Crystal & Space group & Case & Functional & Remark & Result & experimental value \\
\hline
rhombohedral Sr$_3$Sc$_4$O$_9$ & R3, #146 & - & GGA-PBEsol & - & computed smallest direct gap 3.797 eV & - \\
Zr2N2O & C2/m & +3% biaxial strain in the (100) plane & vdW-DF3-opt2 & - & computed smallest direct gap 1.781 eV & - \\
hexagonal N & P6$_3$/mmc, #194 & - & DD-PBE0 & - & computed smallest direct gap 14.57 eV; median energy of the optical transitions 19.57 eV & N2 (Pa-3): optical gap = 8.5 eV (film, 6 K, VUV absorption) \\
trigonal Sr$_2$MgH$_6$ & P-3m1, #164 & -1% strain applied along the [11-20] axis & GGA-PBEsol & - & computed smallest direct gap 2.943 eV & - \\
monoclinic C$_{26}$H$_{16}$O$_2$ & P2$_1$/c, #14 & +2% (010) biaxial strain & B1WC & - & computed smallest direct gap 2.707 eV & - \\
tetragonal KMg$_4$PAs$_2$ & P4/mmm, #123 & at 3 gigapascals & QSGW & - & computed smallest direct gap 1.885 eV & - \\
triclinic C$_{14}$H$_{14}$I$_2$N$_2$OZn & P-1, #2 & - & GW (G₀W₀@PBEsol) & - & computed smallest direct gap 3.882 eV & - \\
rhombohedral PbSnO$_3$ & R-3, #148 & - & HSE & doubtful: it relaxed to a cell whose proportions differ from the given one's by over 8% & computed smallest direct gap 4.501 eV & PbSnO3 (Fd-3m): band gap = 2.8 eV (powder, UV-vis diffuse reflectance) \\
KRbCu2C4 & P4/mmm & - & r²SCAN & - & computed smallest direct gap 2.137 eV & - \\
tetragonal MgTa$_2$O$_6$ & P4$_2$/mnm, #136 & +3% strain applied along the [110] axis & DD-RSH-CAM & - & computed smallest direct gap 5.390 eV & unstrained MgTa2O6 (P42/mnm): band gap = 4.28 eV (absorption edge in optical transmission) \\
cubic ScCa$_2$TaO$_6$ & Fm-3m, #225 & - & HSE & - & computed smallest direct gap 4.761 eV & - \\
wurtzite InSb & - & at 1 gigapascals & HSE & - & computed smallest direct gap 0.444 eV & InSb (sphalerite, F-43m) at ambient pressure: band gap = 0.18 eV (at Γ) \\
orthorhombic Ca$_2$SnO$_4$ & Pbam, #55 & +3% (100) biaxial strain & sX-LDA & - & computed smallest direct gap 4.008 eV & unstrained Ca2SnO4 (Pbam): band gap = 5.05 eV \\
triclinic NaMnPO$_5$ & P-1, #2 & - & evGW@r2SCAN & - & computed smallest direct gap 3.413 eV & - \\
monoclinic SnPb$_7$Se$_4$Te$_4$ & Pm, #6 & -1.6% (010) biaxial strain & r2SCAN+rVV10 & - & computed smallest direct gap 0.464 eV & - \\
Mg2GaAl3O8 & R3m & +2.4% biaxial strain in the (10-10) plane & GW (G₀W₀@r2SCAN) & - & computed smallest direct gap 6.051 eV & - \\
tetragonal Sr$_4$MgO$_5$ & I4/m, #87 & - & WC & - & computed smallest direct gap 3.506 eV & - \\
monoclinic La$_4$PdO$_7$ & C2/m, #12 & +1% strain along the [001] axis, no transverse cell relaxation & WC & - & computed smallest direct gap 0.743 eV & - \\
triclinic Ag$_3$AuHg$_2$O$_8$ & P-1, #2 & - & DD-r2SCANH & - & computed smallest direct gap 1.674 eV & - \\
cubic CaSiO$_3$ perovskite & - & -2.25% (001) biaxial strain & r2SCANh & - & computed smallest direct gap 7.321 eV; energy relative to the unstrained cell 13.68 meV/atom; mean in-plane stress, positive in tension -10.75 GPa & - \\
Ag3PS4 & I-42m & - & GGA-PBEsol & - & computed smallest direct gap 1.204 eV & Ag3PS4 (Pmn21): band gap = 2.43 eV (powder, diffuse reflectance) \\
monoclinic Zn$_2$Si$_2$PSb$_2$As & C2, #5 & +1.5% (001) biaxial strain & r2SCANh & - & computed smallest direct gap 1.064 eV & - \\
rhombohedral BaBiO$_3$ & - & under +3.6% shear between [0001] and [11-20] & HSE & doubtful: the cells may differ in a second way, such as a distortion that only some of them made, so their differences needn't come from the stated change & computed smallest direct gap 1.992 eV; energy relative to the unstrained cell 2.015 meV/atom & - \\
monoclinic Hf$_2$TiS$_4$Se$_2$ & Cm, #8 & - & MS-PBEl & - & computed smallest direct gap 0.595 eV & - \\
monoclinic C$_5$H$_{10}$N$_2$S$_2$ & C2/c, #15 & - & r2SCANh & - & computed smallest direct gap 4.508 eV & - \\
hexagonal CsScTe$_2$ & P6$_3$/mmc, #194 & - & rev-vdW-DF2 & - & computed smallest direct gap 1.351 eV & - \\
trigonal GeSi$_5$ & P-3m1, #164 & +2% strain applied along the [0001] axis & DFT-LDA & - & computed smallest direct gap 1.015 eV & - \\
Na2TlNbO4 & I-42m & +1% biaxial strain in the (110) plane & DD-RSH-CAM & - & computed smallest direct gap 5.858 eV & - \\
Y3Sc3Al2N8 & R3m & +1.5% uniaxial strain along [1-100] & HSE & - & computed smallest direct gap 1.831 eV; energy relative to the unstrained cell 2.213 meV/atom; uniaxial stress, positive in tension 3.957 GPa & - \\
tetragonal SiSn & P4$_1$22, #91 & - & HSE & - & computed smallest direct gap 0.519 eV & - \\
rhombohedral BSe & R3m, #160 & - & MN15 & - & computed smallest direct gap 5.607 eV & - \\
tetragonal Zn$_5$SeTe$_4$ & I-4m2, #119 & - & CAM-B3LYP & - & computed smallest direct gap 4.414 eV; shear modulus (Hill average) 28.40 GPa; Young's modulus (Hill average) 72.14 GPa; elastic constant C11 96.18 GPa; elastic constant C12 21.32 GPa; elastic constant C13 39.67 GPa & - \\